According to r2SCAN, H2SiO (P21/m) has a volume of 14 Å³ per atom.
At the r2SCAN level, BiF3 (I-4) shows a volume of 14 Å³ per atom. As measured, BiF3 (Fm-3m) has a volume of 12.09 Å³/atom (295 K, diffraction).
According to PBEsol, intermetallic Ba₃Au (P6₃/mcm, no. 193) has a volume of 49 Å³ per atom.
At the PBE level, LaMgCu (P-62m) shows a volume of 24 Å³ per atom.
At the r2SCAN+rVV10 level, TlI (thallium iodide) (I4/m, no. 87) shows a volume of 44 Å³ per atom. As measured, TlI (Pm-3m) has a volume of 36.99 Å³/atom (diffraction).
According to r2SCAN, KAlICl₃ (Pnma, no. 62) has a volume of 33 Å³ per atom.
According to r2SCAN, LaBiS₃ (lanthanum bismuth sulfide) (Pnma, no. 62) has a volume of 25 Å³ per atom.
At the r2SCAN level, RbKLaTaO₅ (P4/nmm, no. 129) shows a volume of 17 Å³ per atom.